{"formula": "Ta2Mn2FeAl", "sg": "Cmcm", "xc": "PET-OMat-S (machine-learned potential)", "volume [Å³ per atom]": 13.6}
{"formula": "Mo3S4", "sg": "R-3, No. 148", "xc": "PBEsol", "volume [Å³ per atom]": 18.7, "experiment": "volume = 18.99 Å³/atom (diffraction)"}
{"formula": "CaIrO3-type Ga2O3", "sg": "Cmcm", "xc": "PBEsol", "volume [Å³ per atom]": 9.3, "experiment": "Ga2O3 (C2/m): volume = 10.44 Å³/atom (273 K, diffraction)"}
{"formula": "Zr4Ti4CuAg3", "sg": "I4mm", "xc": "r2SCAN", "volume [Å³ per atom]": 18.7}
{"formula": "W5MoN6", "sg": "P3m1, No. 156", "case": "(0001) plane strained biaxially by +1%", "xc": "BEEF-vdW", "volume [Å³ per atom]": 12.1}
{"formula": "TiNbMoCu", "sg": "Pmmm, No. 47", "case": "(001) plane strained biaxially by +1.5%", "xc": "vdW-DF2", "volume [Å³ per atom]": 17.0}
{"formula": "Ta2Cr2AlC3", "sg": "P6_3/mmc, No. 194", "case": "(0001) plane strained biaxially by +0.5%", "xc": "PET-OMat-S (machine-learned potential)", "volume [Å³ per atom]": 11.6}
{"formula": "Y3Ge7", "sg": "Cmmm, No. 65", "case": "(001) plane strained biaxially by +1.2%", "xc": "PET-OMat-S (machine-learned potential)", "volume [Å³ per atom]": 21.2}
{"formula": "FePd7", "sg": "Fm-3m", "case": "+0.75% biaxial strain in the (110) plane", "xc": "r2SCAN", "volume [Å³ per atom]": 14.8}
{"formula": "Hf5C4O", "sg": "Immm, No. 71", "xc": "r2SCAN+D3(BJ)-ATM", "volume [Å³ per atom]": 12.3}
{"formula": "tetragonal CHN", "case": "pressure: 1.5 GPa", "xc": "HSE06+D3", "volume [Å³ per atom]": 11.8}
{"formula": "Ba3SrMg2Si4O14", "sg": "Cm", "case": "+1% uniaxial strain along [010]", "xc": "r2SCAN", "volume [Å³ per atom]": 14.9}
{"formula": "FeAlSn", "sg": "I4mm, No. 107", "xc": "SOGGA11", "volume [Å³ per atom]": 16.5}
{"formula": "A-type Y2O3", "xc": "r2SCAN", "volume [Å³ per atom]": 13.5, "experiment": "Y2O3 (Ia-3): volume = 14.90 Å³/atom (295 K, diffraction)"}
{"formula": "MoRu2Zn", "sg": "Fm-3m", "xc": "vdW-DF3-opt1", "volume [Å³ per atom]": 13.9}
{"formula": "LaSc3As4Se4", "sg": "Pm, No. 6", "case": "(010) plane strained biaxially by +1.5%", "xc": "r2SCAN", "volume [Å³ per atom]": 21.8}
{"formula": "Ge3SeTe2", "sg": "Pmmn, No. 59", "case": "-1.2% [100] uniaxial strain", "xc": "PBEsol", "volume [Å³ per atom]": 24.3}
{"formula": "ScPtCuAl", "sg": "F-43m", "xc": "HSE06", "volume [Å³ per atom]": 15.5}
{"formula": "TlSe-type In0.5Ga0.5Te", "sg": "I4/mcm, No. 140", "case": "(100) plane strained biaxially by -2%", "xc": "MACE-MPA-0 (machine-learned potential)", "volume [Å³ per atom]": 30.8}
{"formula": "Ti4VN4", "sg": "I4/m, No. 87", "xc": "BEEF-vdW", "volume [Å³ per atom]": 10.3}
{"formula": "HfTiSnS6", "sg": "Cm", "xc": "r2SCAN+D3(BJ)", "volume [Å³ per atom]": 21.6}
{"formula": "MgTa2S4", "sg": "Imm2, No. 44", "case": "pressure: 4 GPa", "xc": "PBEsol", "volume [Å³ per atom]": 17.3}
{"formula": "ordered Zr2Te2.5S0.5", "sg": "C2/m, No. 12", "case": "(010) plane strained biaxially by +1.5%", "xc": "r2SCAN", "volume [Å³ per atom]": 27.4}
{"formula": "Co3Pt2Al3", "sg": "R-3m, No. 166", "xc": "PBEsol", "volume [Å³ per atom]": 13.0}